{"compound": "rock-salt calcium monosulfide", "system": "(001) biaxial strain, ε = +1.5%", "method": "PET-MAD-S 1.6 (machine-learned potential)", "cell volume per atom [Å^3/atom]": 23.8, "observed": "unstrained CaS (Fm-3m): volume = 23.03 Å³/atom (diffraction)"}
{"compound": "InGa6AlN8", "space_group": "Pm", "system": "+0.5% biaxial strain in the (010) plane", "method": "GFN1-xTB (tight binding)", "cell volume per atom [Å^3/atom]": 13.4}
{"compound": "ZnSnSi2O7", "space_group": "C2", "method": "r²SCAN", "cell volume per atom [Å^3/atom]": 11.3}
{"compound": "rhombohedral InBP2", "space_group": "R3m", "system": "(0001) biaxial strain, ε = +1.2%", "method": "PET-OMAD-S (machine-learned potential)", "cell volume per atom [Å^3/atom]": 18.1}
{"compound": "orthorhombic Co2Fe2Mn", "space_group": "Fmmm", "system": "(001) biaxial strain, ε = +0.75%", "method": "MACE-MPA-0 (machine-learned potential)", "remark": "doubtful: it relaxed to a cell whose proportions differ from the given one's by over 8%", "cell volume per atom [Å^3/atom]": 11.5}
{"compound": "TaNbN2", "space_group": "P-6m2", "method": "GGA-PBE", "cell volume per atom [Å^3/atom]": 10.9}
{"compound": "Ba2SnTiO6", "space_group": "P4/mmm", "method": "PET-OMat-S (machine-learned potential)", "cell volume per atom [Å^3/atom]": 13.9}
{"compound": "Nb2TaGeO8", "space_group": "Pmm2", "system": "at 8 GPa", "method": "PET-MAD-S 1.6 (machine-learned potential)", "cell volume per atom [Å^3/atom]": 10.3}
{"compound": "BaAg2Se2", "space_group": "I4/mmm", "method": "GGA-PBEsol", "cell volume per atom [Å^3/atom]": 23.8}
{"compound": "monoclinic GeCSi6", "space_group": "Cm", "method": "r²SCAN", "cell volume per atom [Å^3/atom]": 17.6}
{"compound": "spinel cobalt(II) chromite", "space_group": "Fd-3m", "method": "r²SCAN", "cell volume per atom [Å^3/atom]": 10.3, "observed": "volume = 10.34 Å³/atom (diffraction)"}
{"compound": "FeB-type LaSi", "space_group": "Pnma", "system": "at 2 GPa", "method": "GGA-PBEsol", "cell volume per atom [Å^3/atom]": 24.1, "observed": "LaSi (Pnma) at ambient pressure: volume = 25.16 Å³/atom (diffraction)"}